1. BaSrPd2As2 (space group P-3m1): MACE-MPA-0 (machine-learned potential) elastic modulus C44 25.96 GPa, Poisson's ratio (Voigt–Reuss–Hill average) 0.307, longitudinal wave speed c_L in a polycrystal 3.909 km/s, isotropic aggregate V_S 2.061 km/s, θ_D from the mean sound velocity 234.1 K
2. ScZrRhCu (space group F-43m), at 12 gigapascals: DFT-PBEsol (remark: without LO-TO splitting) ω_max(Γ) 258 cm⁻¹
3. In3B2As5 (space group R3m): DFT-PBEsol elastic modulus C44 27.99 GPa, Poisson's ratio (Voigt–Reuss–Hill average) 0.298, empirically predicted hardness H_V 4.848 GPa, longitudinal wave speed c_L in a polycrystal 4.473 km/s, isotropic aggregate V_S 2.397 km/s, θ_D from the mean sound velocity 284.4 K
4. PbCu2O3 (space group Cmmm), on the lattice of BaCu2O3: DFT-r2SCAN (remark: doubtful: a control may not isolate what it is meant to, or may not be quite as described; without LO-TO splitting) ω_max(Γ) 600 cm⁻¹
5. rutile HfO2, at 2.5 gigapascals: DFT-r2SCAN (remark: without LO-TO splitting) ω_max(Γ) 814 cm⁻¹; vs experimental value: HfO2 (P21/c) at ambient pressure: highest zone-centre phonon = 773 cm⁻¹ (Raman scattering)
6. Ba4P2O (space group Cmce), -0.5% (001) biaxial strain: DFT-PBEsol (remark: doubtful) mean high-frequency relative permittivity 8.518, orientationally averaged refractive index in the long-wavelength limit 2.918
7. BaZnIn3 (space group I-4m2): PET-MAD-S 1.6 (machine-learned potential) atomic volume 28 A^3/atom
8. Ag2CuTaTe4 (space group P-42m): DFT-PBEsol m_h* (harmonic average over directions) 0.499 m₀, VRH shear modulus G 14.41 GPa, modulus of elasticity (Hill average) 36.51 GPa, elastic modulus C11 49.73 GPa, elastic modulus C12 12.68 GPa
9. TaAgAl (space group Imma): EAM (force field) maximum zone-centre vibrational frequency of the computational cell 417.2 cm⁻¹
10. Ba2SrAs2 (space group P-3m1): SOGGA bulk elastic modulus 35 GPa
11. Au2Cu (space group C2/m): vdW-DF-C09 (remark: doubtful: it relaxed to a cell whose proportions differ from the given one's by over 8%) DOS near E_F (about ±0.4 eV) 0.280 states/eV per atom
12. pyrite-type RuSe2: DFT-HSE06 calculated bandgap 1.3 eV; vs experimental value: optical gap = 1.0 eV (298 K)